Task: estimate the vdW-DF-cx result for C15 Co2Hf.
Answer: total magnetic moment per atom 0.19 μB per atom

Task: estimate the optB88-vdW result for monoclinic ZrO2 [P21/c, no. 14].
Answer: atomic volume 11.9 Å^3/atom
When it is measured, the volume is 11.88 Å³/atom (diffraction).

Q: What does rVV10 give for cubic perovskite CaCsCl3?
A: The calculated Eg (direct) is 5.35 eV.

Q: What does optB88-vdW give for CuBiOSe [P4/nmm, no. 129]?
A: The C33 is 95.0 GPa, the C44 is 25.4 GPa and the C66 is 39.6 GPa.

Task: estimate the r2SCAN+D3 result for Bi2MnTe4 [R-3m] (remark: D3 may have made this false).
Answer: C33 37.0 GPa, C44 18.1 GPa and C66 23.9 GPa

Q: What does PBE+D3 give for EuPd2Si2 [I4/mmm]?
A: The ΔEf is -0.88 eV atom⁻¹.

Q: What does B3LYP give for CdP4 [P21/c, no. 14]?
A: The atomic volume is 21.9 Å^3/atom.
When CdP4 (P21/c) is measured, the volume is 20.67 Å³/atom (diffraction).

Task: estimate the r2SCAN0 result for half-Heusler TiNiSn [F-43m].
Answer: bulk modulus B0 150 GPa
Experiment gives TiNiSn (F-43m) a bulk modulus of 124.9 GPa.

Q: What does rVV10 give for B2 AgLa?
A: The bulk modulus B0 is 54 GPa.
As measured, it has a bulk modulus of 48.9 GPa (270 K, from measured elastic constants).

Task: estimate the DFT-r2SCAN result for C15 Ir2Sc.
Answer: atomization energy per atom 6.90 eV atom⁻¹

Q: What does revPBE+D3 give for BaV6O11 [P63/mmc]?
A: The total magnetic moment per atom is 0.56 μB per atom.

Task: estimate the revPBE result for perovskite ScLaO3.
Answer: ΔEf -3.35 eV atom⁻¹

Task: estimate the DFT-PBEsol result for aragonite (CaCO3) (at the r²SCAN equilibrium geometry) (remark: on the structure from r²SCAN).
Answer: ε∞ 2.93
As measured, CaCO3 (R-3c) has an electronic permittivity of 2.17 (along c, infrared reflectance).

Q: What does PBE+D3 give for orthoferrite FeTmO3?
A: The ε∞ is 12.9.

Q: What does PBE+D3 give for MnSiO3 [P21/c, no. 14] (remark: D3 may have made this false)?
A: The bulk modulus B0 is 83 GPa.
Experiment gives MnSiO3 (P21/c) a bulk modulus of 102 GPa (clinopyroxene P21/c).

Q: What does optB86b-vdW give for rock-salt EuSe [Fm-3m] (remark: the same as without the splitting, since it is a metal in optB86b-vdW)?
A: The highest Γ-point phonon frequency including LO-TO splitting is 146 cm⁻¹.
Experiment gives it a zone-centre LO phonon of 189 cm⁻¹ (cubic, 2 K, IR measurement).

Task: estimate the DFT-r2SCAN result for L12 FeNi3 [Pm-3m].
Answer: isotropic modulus of rigidity 104 GPa, E_iso 269 GPa, isotropic Poisson's ratio 0.287, C11 294 GPa, C12 169 GPa and C13 169 GPa
In experiments on it, the C11 is 246 GPa (298 K) and the C12 is 148 GPa (298 K).

Q: What does DFT-HSE06 give for MnBaF4 [Cmc21, no. 36]?
A: The C33 is 73.9 GPa, the C44 is 19.5 GPa and the C66 is 21.3 GPa.

Task: estimate the vdW-DF2 result for Pd2Si [P-62m, no. 189].
Answer: total magnetic moment per atom 0.00 μB per atom

Task: estimate the DFT (LDA) result for rock-salt TmTe [Fm-3m] (4f electrons in the valence).
Answer: spin moment of thulium 1.14 μB

Q: What does DFT-HSE06 give for sanmartinite (WZnO4)?
A: The C33 is 296 GPa, the C44 is 63.0 GPa and the C66 is 16.7 GPa.

Task: estimate the r2SCAN+D3 result for Li2WO6Te [P21/c, no. 14].
Answer: calculated Eg 3.97 eV

Q: What does r2SCAN+D3 give for Ga4Pb4GeS12 [P-421c, no. 114]?
A: The atomic volume is 23.4 Å^3/atom.
As measured, it has a volume of 23.43 Å³/atom (293 K, diffraction).

Q: What does r2SCAN+D3 give for ZnSb2O6 [P42/mnm, no. 136]?
A: The calculated Eg (direct) is 1.75 eV.
Experimentally, it has a band gap of 3.35 eV (powder, UV-vis diffuse reflectance).

Q: What does revPBE+D3 give for tetragonal BaTiO3 [P4mm]?
A: The atomic volume is 12.9 Å^3/atom.
Measurements on BaTiO3 (P4mm) find a volume of 12.86 Å³/atom (diffraction).

Task: estimate the DFT-r2SCAN result for monoclinic CrCl3.
Answer: atomic volume 23.7 Å^3/atom
When CrCl3 (P3212) is measured, the volume is 22.60 Å³/atom (diffraction).

Q: What does HISS give for ZnLi2Ge [F-43m, no. 216] (at the r²SCAN equilibrium geometry)?
A: The calculated Eg is 0.50 eV.

Q: What does r2SCAN+D3 give for alpha-Zn2BaAs2 [Pnma, no. 62]?
A: The atomic volume is 22.7 Å^3/atom.
In experiments on Zn2BaAs2 (Pnma), the volume is 23.19 Å³/atom (diffraction).

Q: What does vdW-DF2 give for TeI4 [I41/amd]?
A: The cell length a is 17.635 Å and the lattice parameter c is 12.277 Å.
When TeI4 (I41/amd) is measured, a = 16.12, c = 11.2 Å (tetragonal, X-ray diffraction).

Task: estimate the r2SCANh result for alpha-NbO2 [I41/a, no. 88] (remark: of the electrons alone, at long wavelengths).
Answer: index of refraction (n) 2.73 and optical birefringence 0.186

Q: What does r2SCAN+D3 give for antifluorite K2Se [Fm-3m]?
A: The cell length a is 7.615 Å.
When it is measured, a = 7.676 Å (antifluorite).

Q: What does revPBE+D3 give for GaSb?
A: The vL is 4.11 km/s, the transverse sound velocity vt is 2.36 km/s and the θ_Debye is 254 K.
When GaSb (F-43m) is measured, the longitudinal speed of sound is 4.26 km/s (298 K), the transverse speed of sound is 2.52 km/s and the Debye temperature is 265 K.